C3PO2 (space group P1)
functional: r2SCAN
calculated band gap: 0.06 eV

KRh$_5$ZnP$_2$ (space group P4/mmm)
functional: r2SCAN
volume: 17.0 Å³ per atom

Rb$_2$NaLuF$_6$ (space group Fm$\bar{3}$m)
functional: HSE06
calculated least direct gap: 8.50 eV
density: 4.61 g/cm³
energy above competing phases: -18 meV/atom

K$_4$HgAs$_2$ (space group R$\bar{3}$m)
functional: r²SCAN+rVV10
shear modulus: 8 GPa
Young's modulus: 21 GPa

Zr$_4$Ru (space group I4/m)
functional: r2SCAN
formation energy: -0.27 eV per atom

NaVSi$_2$O$_6$ (space group C2/c)
functional: r2SCAN
volume: 10.7 Å³ per atom
experimental value: volume = 10.67 Å³/atom (diffraction)

Rb2CoH5 (space group P4/mmm)
functional: r2SCAN
density: 3.03 g/cm³
cohesive energy: 2.41 eV/atom

BaCo$_2$O$_4$ (space group I$\bar{4}$)
functional: r²SCAN+U
formation energy: -1.63 eV per atom

cubic calcium indium sulfide
functional: r2SCAN
volume: 24.8 Å³ per atom
experimental value: volume = 22.33 Å³/atom (diffraction)

chalcopyrite CuBS$_2$
functional: HSE06
calculated band gap: 2.75 eV
experimental value: band gap = 3.61 eV (powder, UV-Vis diffuse reflectance)

YCuTe2 (space group P2/m)
functional: r2SCAN
density: 6.03 g/cm³
energy above competing phases: 19 meV/atom
cohesive energy: 4.20 eV/atom

ThZr$_2$I$_6$ (space group P6$_3$/mcm)
functional: HSE06
calculated band gap: 0.82 eV

Cr$_2$PuO$_7$ (space group Cmc2$_1$)
functional: r2SCAN
density: 6.53 g/cm³
cohesive energy: 5.34 eV/atom

BaGd$_2$F$_8$ (space group C2/m)
functional: r2SCAN
formation energy: -4.37 eV per atom

LiCo$_2$F$_6$ (space group P312)
functional: r²SCAN+U
volume: 10.4 Å³ per atom

YAg2BiSe4 (space group R-3m)
functional: r²SCAN+rVV10
density: 7.16 g/cm³
cohesive energy: 3.87 eV/atom

CsAgCl$_2$ (space group I4/mcm)
functional: r2SCAN
electronic permittivity by r2SCAN: 2.86

Li$_5$Sn (space group Immm)
functional: r2SCAN
net magnetic moment: 0.14 μB per atom

In$_2$Se$_2$S (space group R$\bar{3}$m)
functional: r²SCAN+rVV10
formation energy: -0.67 eV per atom

CsLaHgS3 (space group Cmcm)
functional: an optimally tuned hybrid with spin-orbit coupling
calculated band gap: 3.55 eV

PdPtS2 (space group Pmna)
functional: HSE06
calculated band gap: 1.26 eV

Mn3Ni3SbAs2 (space group I-4m2)
functional: r2SCAN
formation energy: -0.39 eV per atom

La$_2$SeCl$_2$F$_2$ (space group R$\bar{3}$m)
functional: r²SCAN+rVV10
net magnetic moment: 0.00 μB per atom

CdZn2InTe4 (space group R3m)
functional: r²SCAN+rVV10
net magnetic moment: 0.00 μB per atom

Ba$_3$Sb$_4$O$_{13}$ (space group R3m)
functional: r2SCAN
net magnetic moment: 0.00 μB per atom

lithium nickel dioxide (space group C2/m)
functional: r2SCAN
density: 4.87 g/cm³
energy above competing phases: 6 meV/atom
cohesive energy: 4.53 eV/atom
experimental value: LiNiO2 (R-3m): density = 4.8 g/cm³

rubidium tantalate (space group R3m)
functional: r²SCAN+rVV10
formation energy: -2.90 eV per atom

KNaFe4O7 (space group P63mc)
functional: r2SCAN
net magnetic moment: 0.00 μB per atom

NpNi$_2$Si$_2$ (space group I4/mmm)
functional: r2SCAN
formation energy: -0.72 eV per atom

Sc$_2$Pd$_2$Pb (space group P4/mbm)
functional: r2SCAN
net magnetic moment: 0.00 μB per atom

K$_2$FeIO$_6$ (space group Fm$\bar{3}$m)
functional: r2SCAN
volume: 12.0 Å³ per atom

KAlTiO$_4$ (space group P$\bar{3}$), gap: HSE06, wavelength: 589, thickness: 500
functional: r²SCAN with independent particles and HSE06's gap, at 589 nm
refractive index at 589 nm, if that lies below the direct gap: 1.71
birefringence at 589 nm, if that lies below the direct gap: 0.012